formula, space group, case, functional, remark, average volume per atom [Å3/atom], observed
tetragonal AlNb3, No. 123, -, r2SCAN-L, -, 17.5, -
AgPd2Zn, Fm-3m, started as Fm-3m, HSE, -, 15.3, -
Co3Pt3Cu, Cm, -, EAM (force field), -, 12.6, -
tetragonal Co4Sc3Ta, No. 123, -, GGA-PBEsol, -, 14.5, -
tetragonal In8La2Rh, No. 123, -, GGA-PBEsol, -, 24.4, "volume 24.77 Å³/atom (293 K, diffraction)"
trigonal LuN2Y, No. 164, under an applied pressure of 12 GPa, MACE-MPA-0 (machine-learned potential), -, 13.2, -
Rb3Cs3Cd6AsP5, P31m, -, HSE, -, 32.1, -
Hf2TiGeO8, Cmmm, -, MACE-MPA-0 (machine-learned potential), -, 11.5, -
tetragonal AlFe4Hf5, No. 123, -, r²SCAN, doubtful, 16.2, -
Ag4SF2, I4/mmm, -, SevenNet-l3i5+D3(BJ) (machine-learned potential), -, 19.6, -
hexagonal AgCu7, No. 187, -1.5% (10-10) biaxial strain, MACE-MPA-0 (machine-learned potential), -, 12.7, -
tetragonal BiCu3S4, No. 121, -, MACE-MPA-0 (machine-learned potential), -, 20.6, -
FrKNaP, P-3m1, -, PET-MAD-S 1.6 (machine-learned potential), -, 40.8, -
orthorhombic Ag3Ba2Sn3SrY3, No. 44, -, HSE, -, 29.7, -
monoclinic As2GaIn5Sb4, No. 6, under uniaxial strain of +1% in the [010] direction, r²SCAN, -, 25.9, -
NbW8, I4/mmm, -1.5% biaxial strain in the (001) plane, GFN1-xTB (tight binding), -, 16.5, -